PET-OMAD-S (machine-learned potential) gives LuBS3 (R-3c) a cell volume per atom of 21 Å³ per atom. In the lab, YCu (Pm-3m) shows a C44 of 32.3 GPa (300 K, experiment quoted from Morris et al. 2004) and a Poisson's ratio of 0.3 (from measured elastic constants). PBE predicts that B2 YCu has an elastic modulus C44 of 36.49 GPa, a direction-averaged Drude plasma frequency of 5.063 eV, a bulk resistivity × MFP, directional mean of 11.56 10⁻¹⁶ Ω m², a ν_VRH of 0.284, an aggregate compressional wave velocity V_P of 4.409 km/s and a speed of sound (shear waves, polycrystal) of 2.420 km/s. Experiment gives BP (zinc blende, F-43m) at ambient pressure a highest zone-centre phonon of 794 cm⁻¹ (300 K, Raman scattering). PBEsol gives wurtzite BP (external pressure of 8 GPa) (remark: without LO-TO splitting) a highest-frequency Γ mode without LO–TO splitting of 844 cm-1. GW (G0W0@LDA) predicts that SrMg2Bi2 (P-3m1) has a calculated band gap E_g of 1.1 eV.